According to DFT-HSE06, a (100)-oriented film of Cu5Zn2Al (t_film ≈ 7 Å, surface ∥ parent {110}_tet) has a theoretical bandgap energy of 0.00 eV.

At the SOGGA11-X level, BeCdSn2As4 in I-42m, no. 121 shows a theoretical bandgap energy of 2.04 eV.

According to DFT-HSE06, Sc2CS (11-20) in P6_3/mmc, no. 194 (3.4-Å-thick slab) has a theoretical bandgap energy of 2.18 eV.

According to DFT-PBEsol, Mg3Sc4Hf (110) in P4/mmm, no. 123 (11.4-Å-thick slab) has a theoretical bandgap energy of 0.00 eV.

At the DFT-PBEsol level, RhCu3Al6 in P3m1, no. 156 shows a theoretical bandgap energy of 0.00 eV.

At the DFT-HSE06 level, the (100) facet of thallium nickelate (TlNiO3) in Pnma, no. 62 (5.3-Å-thick slab) shows a theoretical bandgap energy of 1.29 eV.

At the DFT-HSE06 level, ScNi (110) in Pm-3m, no. 221 (8.8-Å-thick slab) shows a theoretical bandgap energy of 0.00 eV.

At the HSEsol level, La6NO5 in C2/m shows a theoretical bandgap energy of 0.00 eV.

At the HSE03+SOC level, an isolated sheet of ZrSe2I2 in C2/m, no. 12 (4 ML) shows a theoretical bandgap energy of 1.66 eV.

According to HSEsol, the (100) facet of barium metaniobate (BaNb2O6) in Pbam, no. 55 (9.1-Å-thick slab) has a theoretical bandgap energy of 3.72 eV. In the lab, bulk BaNb2O6 (C2221) shows a band gap of 3.84 eV (powder, diffuse reflectance).

According to DFT (LDA), tin sesquiselenide (Sn2Se3) in P-3m1, no. 164 has a theoretical bandgap energy of 0.00 eV.

According to GW (G0W0 from PBE), Ga2PSb in Cm, no. 8 has a theoretical bandgap energy of 0.96 eV.

At the DFT-HSE06 level, Mo2TaNbAs6 in Cm, no. 8 shows a theoretical bandgap energy of 0.00 eV.

According to DFT-r2SCAN, Mg4Zn3 (0001) in P6_3/m, no. 176 (11.5-Å-thick slab) has a theoretical bandgap energy of 0.00 eV.

At the WC level, Mg2MnGaN4 (110) in Pmn2_1, no. 31 (8.5-Å-thick slab) shows a theoretical bandgap energy of 0.24 eV.

According to DFT-HSE06, TaMo5 (11-20) in P-3m1, no. 164 (4.5-Å-thick slab) has a theoretical bandgap energy of 0.00 eV.

According to DFT-HSE06, ZrSi2O6 in C2/c, no. 15 has a theoretical bandgap energy of 6.86 eV.

At the MVS level, the (111) surface of YbIn3 in Pm-3m (7.9 Å film) (remark: 4f levels left out) shows a theoretical bandgap energy of 0.00 eV.

At the DFT-HSE06 level, MgRuCoSi in F-43m shows a theoretical bandgap energy of 0.00 eV.

According to AM05, Sr2Sn2Se3S in Cm has a theoretical bandgap energy of 0.48 eV.

At the DFT-HSE06 level, ScAg2Zn in P4mm, no. 99 shows a theoretical bandgap energy of 0.00 eV.

According to PBE0-1/3, calcium scandate (CaSc2O4) in Cmcm, no. 63 has a theoretical bandgap energy of 6.13 eV.

According to DFT-PBEsol, RbAg3Se2 in P-3m1, no. 164 has a theoretical bandgap energy of 1.51 eV.

According to rev-vdW-DF2, an isolated sheet of NbPdTe2 in P2_1/c, no. 14 (layer number N = 1) has a theoretical bandgap energy of 0.00 eV.